ordered Hg0.8Cd0.2Se (I-4m2, #119) / HSE06 / calculated minimum direct energy gap 0.12 eV
Ag2CdGeTe2Se2 (C2) / HSE06 / calculated minimum direct energy gap 0.72 eV / bandgap calculated with spin–orbit coupling (SOC) 0.56 eV
BiSb3S6 (P21/m, #11) / HSE06 / calculated minimum direct energy gap 1.51 eV
Ca3MoO6 (P21/c, #14) / HSEsol / calculated minimum direct energy gap 4.13 eV / D_calc 4.17 g/cm3 / ΔE vs. competing phases 13 meV atom⁻¹
LaCu2O4 (C2/c, #15) / HSE06 / calculated minimum direct energy gap 2.13 eV / D_calc 6.52 g/cm3 / ΔE vs. competing phases 9 meV atom⁻¹
KLi2BO3 (Pmmn, #59) / HSE06 / calculated minimum direct energy gap 6.00 eV
ZnBeSe2 (Pna21, #33) / HSE06 / calculated minimum direct energy gap 3.68 eV
Ag2TiTe3 (C2/m, #12) / r2SCAN+rVV10 / calculated minimum direct energy gap 0.38 eV
Dy3In5O12 (Ia-3d, #230) / HSE06+D3 (remark: 4f levels left out) / calculated minimum direct energy gap 3.54 eV / bandgap calculated with spin–orbit coupling (SOC) 3.53 eV
Na3GdI6 (C2) / HSE06 / calculated minimum direct energy gap 4.17 eV / bandgap calculated with spin–orbit coupling (SOC) 3.63 eV
Ca3SnSe4 (Pmmm, #47) / HSE06 / calculated minimum direct energy gap 1.87 eV / bandgap calculated with spin–orbit coupling (SOC) 1.53 eV
RbCdCl3 (Pnma, #62) / HSE06+D3 / calculated minimum direct energy gap 5.30 eV / bandgap calculated with spin–orbit coupling (SOC) 5.14 eV / D_calc 3.84 g/cm3 / ΔE vs. competing phases -36 meV atom⁻¹
Rb2TeO3 (P-3, #147) / HSE06 / calculated minimum direct energy gap 5.00 eV / bandgap calculated with spin–orbit coupling (SOC) 4.83 eV / D_calc 4.08 g/cm3 / ΔE vs. competing phases -108 meV atom⁻¹
MgGeO3 ilmenite / HSE06 / calculated minimum direct energy gap 6.04 eV / bandgap calculated with spin–orbit coupling (SOC) 5.91 eV; vs measured: MgGeO3 (Pbca): optical gap = 5.68 eV (polycrystal, 295 K, diffuse reflectance)
MgGa2SiN4 (I-42m, #121) / HSE06 / calculated minimum direct energy gap 4.23 eV
KNH2 (P21/m, #11) / HSE06 / calculated minimum direct energy gap 3.68 eV
CaTb2Se4 (Pnma, #62) / HSE06 (remark: 4f levels left out) / calculated minimum direct energy gap 1.86 eV
pseudowollastonite-type SrSiO3 / r2SCANh / calculated minimum direct energy gap 6.27 eV / D_calc 3.67 g/cm3 / ΔE vs. competing phases -58 meV atom⁻¹; vs measured: density = 3.65 g/cm³ (monoclinic)
N-Nb2O5 (C2/m, #12) / HSE06 / calculated minimum direct energy gap 3.48 eV; vs measured: Nb2O5 (orthorhombic T-phase, Pbam): band gap = 3.42 eV (powder, UV-vis spectroscopy)
Bi3In5Se12 (Ia-3d, #230) / HSE06+D3 / calculated minimum direct energy gap 2.05 eV / bandgap calculated with spin–orbit coupling (SOC) 1.54 eV / D_calc 6.64 g/cm3 / ΔE vs. competing phases 84 meV atom⁻¹
Fe2O2(TeO3) (P21/c) / r2SCAN+U / calculated minimum direct energy gap 2.57 eV
Al2BiP (I-42d, #122) / HSE06 / calculated minimum direct energy gap 1.45 eV
anatase-type ZrO2 (I41/amd) / HSE06 / calculated minimum direct energy gap 5.78 eV; vs measured: ZrO2 (monoclinic, P21/c): smallest direct gap = 5.3 eV (electron energy loss spectroscopy)
MgGa2Te4 (I-4, #82) / r2SCAN+rVV10 / calculated minimum direct energy gap 2.08 eV